Calculated properties

We ran HSE06 hybrid DFT on Na2ZnGeO4 (space group Pc) and found that its calculated lowest direct bandgap is 4.62 eV and its bandgap calculated with spin–orbit coupling (SOC) is 4.56 eV. We ran r²SCAN+rVV10 on SnHgAg2Se2S2 (space group C2, monoclinic) and found that its density is 6.09 g/cm^3, its signed distance to the hull of all other phases (positive above) is 28 meV per atom and its cohesive energy (E_coh) is 3.02 eV per atom. We ran HSE06 hybrid DFT on Li2SiS3 (space group Cmc2_1, orthorhombic) and found that its calculated lowest direct bandgap is 4.36 eV. When ScBO3 (space group Cmcm, orthorhombic) is calculated with r2SCAN meta-GGA, the volume per atom is 9 Å³ per atom. In experiments on ScBO3 (R-3c), the volume is 9.93 Å³/atom (diffraction). We ran r2SCAN meta-GGA on NiLaCa (space group Pnma, orthorhombic) and found that its density is 4.44 g/cm^3 and its cohesive energy (E_coh) is 3.70 eV per atom. When the (210) surface of Li2PtGa (space group F-43m) is calculated with r2SCAN meta-GGA, the E_surf is 1.1 J/m^2. We ran HSE06+D3 on ZnCd2Se3 (space group Imm2, orthorhombic) and found that its calculated energy band gap is 1.8 eV. In experiments on ZnCd2Se3 (alloy, P63mc), the band gap is 1.99 eV (295 K, photoluminescence). When IrBa3O6 (space group C2/m, monoclinic) is calculated with r2SCAN meta-GGA, the density is 6.91 g/cm^3, the signed distance to the hull of all other phases (positive above) is -8 meV per atom and the cohesive energy (E_coh) is 5.25 eV per atom.